{"compound": "Cs5Cd2As3", "space_group": "I4/mmm", "method": "DFT (LDA)", "heat of formation [eV per atom]": -0.34}
{"compound": "VNb2Ta2N5", "space_group": "C2/m", "system": "at a pressure of 6 GPa", "method": "DFT-PBEsol", "mean atomic volume [Å3/atom]": 10.0}
{"compound": "AuScO2", "space_group": "P63/mmc", "system": "+3% biaxial strain in the (0001) plane, other dimensions held", "method": "DFT-PBEsol", "maximum first-shell O–neighbour separation r_max [Å]": 2.147}
{"compound": "Al2S3", "space_group": "R-3c", "system": "(0001) in-plane biaxial strain of +3%, no out-of-plane cell relaxation", "method": "DFT-PBEsol", "strain energy Es [meV per atom]": 22.14, "average in-plane stress (σxx + σyy)/2 (tensile > 0) [GPa]": 6.637}
{"compound": "Ba2ScNbO6", "space_group": "P4/mmm", "system": "+3% uniaxial strain along [110], other dimensions held", "method": "revTPSS", "remark": "doubtful", "electron effective mass m* [m₀]": 0.43}
{"compound": "TiWHf2O8", "space_group": "Cmm2", "system": "uniaxial [001] strain of -2.4%", "method": "optB88-vdW", "electronic DOS in a window of about ±0.4 eV centered on the Fermi energy [states/eV per atom]": 0.362, "DOS spin polarization near EF [%]": 48.10, "largest atomic spin magnetic moment [Bohr magnetons]": 0.959}
{"compound": "TaRb3Se4", "space_group": "I-42m", "system": "with the lattice vectors of Rb3VSe4", "method": "DFT-PBE", "calculated minimum direct band gap [eV]": 2.319}
{"compound": "Al5InP6", "space_group": "Cm", "method": "GFN1-xTB (tight binding)", "mean atomic volume [Å3/atom]": 22.3}
{"compound": "In3Pd", "space_group": "Pm-3m", "method": "PET-OMat-S (machine-learned potential)", "mean atomic volume [Å3/atom]": 22.0}
{"compound": "Al2CS", "space_group": "R3m", "system": "uniaxial [11-20] strain of -1%", "method": "DFT (LDA)", "mean atomic volume [Å3/atom]": 14.9}
{"compound": "MoP", "space_group": "P-6m2", "system": "-0.8% uniaxial strain along [0001]", "method": "DFT-PBEsol", "lowest q = 0 optical phonon frequency ν_opt (minus sign if imaginary) [1/cm]": 412.8}
{"compound": "Li2SrSnS4", "space_group": "I-42m", "system": "at 3 GPa", "method": "PBE+D3", "hole effective mass (harmonic mean over directions) [m₀]": 0.729}
{"compound": "SnVS2Se2", "system": "ultrathin sheet", "method": "DFT-PBE", "work function φ [eV]": 5.66}
{"compound": "Ni2FeMn", "space_group": "Pmmm", "method": "SevenNet-l3i5 (machine-learned potential)", "mean atomic volume [Å3/atom]": 11.3}
{"compound": "TaSi3C4", "space_group": "P3m1", "method": "DFT-PBE", "heat of formation [eV per atom]": -0.12}
{"compound": "TmTbNi8Cd2", "space_group": "R3m", "method": "DFT-PBE", "lattice constant a [Å]": 4.956, "c [Å]": 24.23}
{"compound": "8H-ZnS", "space_group": "P63mc", "system": "uniaxial [0001] strain of +1.5%", "method": "PET-OMAD-S (machine-learned potential)", "mean atomic volume [Å3/atom]": 19.4, "expt.": "unstrained ZnS (8-layer polytype, P63mc): volume 19.71 Å³/atom (diffraction)"}
{"compound": "beta-BiAgSe2", "method": "DFT-r2SCAN", "remark": "without LO-TO splitting", "top zone-centre optical mode [1/cm]": 156}
{"compound": "10H-SiC", "space_group": "P3m1", "system": "uniaxial [1-100] strain of +3.6%", "method": "TPSS", "calculated band gap [eV]": 1.88, "expt.": "unstrained SiC (4H, P63mc): band gap 3.2 eV (scanning tunnelling spectroscopy)"}
{"compound": "NbTi3Si8", "space_group": "Pmm2", "system": "+2% uniaxial strain along [100], other dimensions held", "method": "DFT-PBEsol", "strain energy Es [meV per atom]": 4.546, "longitudinal stress in uniaxial tension (+) or compression (−) [GPa]": 5.394}
{"compound": "Ni6Y3Si2", "space_group": "Im-3m", "system": "uniaxial [111] strain of +2.4%", "method": "DFT-PBEsol", "remark": "doubtful: the average over energy may be far from the value at the Fermi level itself, and can even change the other way", "electronic DOS in a window of about ±0.4 eV centered on the Fermi energy [states/eV per atom]": 0.785}
{"compound": "ZrVTi2Si4", "space_group": "Pmm2", "method": "r2SCAN+rVV10", "electronic DOS in a window of about ±0.2 eV centered on the Fermi energy [states/eV per atom]": 0.497}
{"compound": "Li2GeS3", "space_group": "Cc", "method": "DFT (LDA)", "hole effective mass (harmonic mean over directions) [m₀]": 0.710}
{"compound": "GaInPSb", "space_group": "R3m", "system": "ε_biax = -1% in the (0001) plane", "method": "DFT-PBEsol", "strain energy Es [meV per atom]": 2.028, "average in-plane stress (σxx + σyy)/2 (tensile > 0) [GPa]": -1.158}